Calculated properties

BiSbSeTe2 (space group R3m), ultrathin sheet, 1 layer
functional: HSE06@PBE
calculated band gap: 1.12 eV

Cd2HgSTe2 (space group Imm2), (010) face, 6.7 Å film
functional: HSE06@PBE
calculated band gap: 1.47 eV

Zn2SeTe (space group Pmn21), (100) surface, 6.2 Å film
functional: HSE06@PBE
calculated band gap: 3.02 eV
experiment: bulk ZnSe0.5Te0.5 (alloy, F-43m): band gap = 2.3 eV

PdAu (space group P4/nmm), (110) face, 8.1 Å film
functional: DFT (PBE)
calculated band gap: 0.00 eV

CaBaZr2O6 (space group P4/mmm)
functional: DFT-LDA
calculated band gap: 3.09 eV

InGaS2 (space group R3m), sheet, 1 layer
functional: HSE06@PBE
calculated band gap: 2.83 eV

SnGeO4 (space group I41/a), (001) face, 5.5 Å film
functional: HSE06@PBE
calculated band gap: 2.79 eV

Hf3ZrSe5S3, sheet
functional: PBE0@PBE
calculated band gap: 2.17 eV

Li2TiO3 (space group C2/c), (010) face, 4.3 Å film
functional: DFT (PBEsol)
calculated band gap: 2.24 eV

Sr3ZrHfTiO9 (space group Amm2)
functional: mBJ
calculated band gap: 3.59 eV

rock-salt InN (space group Fm-3m)
functional: HSE06 hybrid DFT
calculated band gap: 0.69 eV
experiment: InN (P63mc): band gap = 0.7 eV (approximate)

GaBP2 (space group P3m1), (11-20) face, 3.5 Å film
functional: HSE06@PBE
calculated band gap: 1.97 eV

MgZnO2 (space group R3m), (11-20) face, 8.1 Å film
functional: BLYP
calculated band gap: 1.94 eV
experiment: Mg0.5Zn0.5O (alloy): band gap = 4.5 eV (film, metastable solid solution)

Ge5Si (space group Imm2), (100) face, 6.0 Å film, hydrogen-capped
functional: DFT-LDA
calculated band gap: 1.49 eV

zinc-blende AlP, (110) face, 3.9 Å film
functional: TPSS
calculated band gap: 2.44 eV
experiment: bulk AlP (F-43m): band gap = 2.5 eV

zinc-blende ZnS (space group F-43m)
functional: revPBE+D3
calculated band gap: 2.28 eV
experiment: band gap = 3.68 eV (zinc blende, direct, bulk)

galena (PbS) (space group Fm-3m), (001) face, 12.1 Å film
functional: HSE06@PBE
calculated band gap: 1.82 eV
experiment: bulk PbS (Fm-3m): band gap = 0.42 eV (300 K)

MgZnSiO4 (space group I212121)
functional: HSE06 hybrid DFT
calculated band gap: 5.36 eV

Al2CO (space group P-6m2)
functional: HSE06@PBE
calculated band gap: 2.83 eV

Pb2SnSe3 (space group P-3m1)
functional: r²SCAN+rVV10
calculated band gap: 0.17 eV
experiment: Pb2SnSe3 (alloy, Fm-3m): band gap = 0.1 eV (film, doped, 2 K, infrared Landau-level magneto-spectroscopy)

KLaTiO4 (space group P4/nmm), (100) surface, 9.5 Å film
functional: r²SCAN+rVV10
calculated band gap: 2.98 eV
experiment: bulk KLaTiO4 (P4/nmm): band gap = 4.09 eV (powder)

TiMoSi2 (space group Pmn21), (100) face, 7.9 Å film
functional: DFT (PBE)
calculated band gap: 0.00 eV

PbSO3 (space group P21/m), (010) face, 8.0 Å film
functional: WC
calculated band gap: 2.36 eV

ScNbSi2 (space group Pmn21), (100) face, 5.5 Å film
functional: DFT (PBE)
calculated band gap: 0.00 eV